Calculated properties

PBE0@PBE run on GaAl2InO6 [Cm, No. 8] finished: calculated band gap = 4.6 eV
HSE06@PBE run on plumbous oxide (PbO) [P4/nmm, No. 129], nanosheet, thickness of 3 layers finished: calculated lowest direct bandgap = 3.024 eV; vs expt.: bulk PbO (P4/nmm): smallest direct gap 2.84 eV (300 K, optical absorption)